{"compound": "Bi2Sc2AlN5", "space_group": "R3m", "method": "PET-OMat-S (machine-learned potential)", "formation enthalpy [eV per atom]": -0.57}
{"compound": "Al3Pt", "space_group": "Pm-3m", "method": "mBEEF", "formation enthalpy [eV per atom]": -0.58}
{"compound": "YCd2AsO6", "space_group": "R3", "method": "vdW-DF3-opt2", "electron band mass [mₑ]": 0.29}
{"compound": "Mg2PtZn", "space_group": "P63/mmc", "method": "HSE", "DOS within ~0.2 eV of EF [states/eV per atom]": 0.424}
{"compound": "LuScZnIn", "space_group": "I4/mmm", "system": "-3% biaxial strain in the (110) plane", "method": "HISS+SOC", "mean atomic volume [Å^3/atom]": 21.3}
{"compound": "Mg4LaCd", "space_group": "P4/mmm", "method": "MACE-MPA-0 (machine-learned potential)", "lowest zone-center optical phonon frequency (negative if imaginary) [cm^-1]": 58.72}
{"compound": "chalcopyrite silver aluminum sulfide", "system": "(001) biaxial strain, ε∥ = +2.4%, ε⊥ = 0", "measured": "unstrained AgAlS2 (I-42d): band gap 3.13 eV (single crystal, room-temperature gap)", "method": "DD-PBE0", "calculated bandgap [eV]": 3.08}
{"compound": "Ga3InNAs3", "space_group": "Pm", "method": "r²SCAN+D3(BJ)", "mean atomic volume [Å^3/atom]": 20.3}
{"compound": "GaGeSb", "space_group": "P-3m1", "method": "HSE", "DOS within ~0.2 eV of EF [states/eV per atom]": 0.045, "G_Hill [GPa]": 36.95, "Hill-averaged Young's modulus [GPa]": 90.85, "C11 [GPa]": 106.7, "C12 [GPa]": 31.43, "C13 [GPa]": 26.09}
{"compound": "RbNaCdO2", "space_group": "C2/m", "method": "B3LYP", "calculated bandgap [eV]": 2.74}
{"compound": "AlYN2", "space_group": "P3m1", "system": "uniaxially strained by -1.5% along [1-100]", "method": "DFT-LDA", "calculated bandgap [eV]": 1.76}
{"compound": "Hf2TaSn", "space_group": "Cmcm", "method": "HSE", "remark": "without LO-TO splitting", "highest phonon wavenumber at q = 0 (without LO–TO splitting) [cm^-1]": 200}
{"compound": "ZrAl3-type Pd3In", "space_group": "I4/mmm", "system": "-1% uniaxial strain along [001]", "method": "r²SCAN", "mean transverse strain ε_trans [%]": 0.439}
{"compound": "AuRbC2", "space_group": "P4/mmm", "method": "GGA-PBEsol", "mean atomic volume [Å^3/atom]": 25.7}
{"compound": "Cd3SeS2", "space_group": "Cmc21", "method": "r²SCAN", "isotropic average of the lattice thermal conductivity tensor at 300 K [W/m-K]": 7.850, "average lattice thermal conductivity of the isotopically pure crystal at 300 K [W/m-K]": 8.034}
{"compound": "SrPb5Te6", "space_group": "C2/m", "system": "at 1.5 GPa", "method": "GGA-PBEsol", "remark": "without LO-TO splitting", "highest phonon wavenumber at q = 0 (without LO–TO splitting) [cm^-1]": 134}
{"compound": "Rb", "space_group": "Fddd", "method": "GGA-PBEsol", "DOS within ~0.2 eV of EF [states/eV per atom]": 0.871, "avg. Fermi velocity vF [10⁵ m/s]": 6.287, "energy relative to the body-centred cubic (bcc) structure [meV per atom]": 60.05}
{"compound": "ScNi4Sb", "space_group": "F-43m", "method": "PET-OMat-S (machine-learned potential)", "lowest zone-center optical phonon frequency (negative if imaginary) [cm^-1]": -61.54}
{"compound": "Na5Ge2", "space_group": "R-3m", "method": "r²SCAN", "mean atomic volume [Å^3/atom]": 23.2}
{"compound": "PtRu", "space_group": "P-6m2", "method": "LAK", "basal-plane ρλ [10⁻¹⁶ Ω m²]": 5.698, "c-axis resistivity–mean free path product [10⁻¹⁶ Ω m²]": 5.515}
{"compound": "GaAl3O6", "space_group": "Cm", "method": "PET-OMAD-S (machine-learned potential)", "isotropic aggregate VS [km s⁻¹]": 4.768, "Debye temperature from elastic constants [K]": 739.6}
{"compound": "Al5P4Sb", "space_group": "I-4m2", "method": "GW (G0W0 from r²SCAN)", "calculated smallest direct gap [eV]": 1.758}
{"compound": "ZrFe4Au", "space_group": "F-43m", "method": "SCAN+rVV10", "formation enthalpy [eV per atom]": -0.25}
{"compound": "MoTa2W3", "space_group": "Cmm2", "method": "r²SCAN", "theoretical density [g cm⁻³]": 16.96, "nearest-neighbor distance averaged over all atoms [angstrom]": 2.737, "cell length a [angstrom]": 3.189, "unit-cell edge length b [angstrom]": 4.570, "c [angstrom]": 13.56, "mean Mo-site bond distance (CN = 14) [angstrom]": 2.947}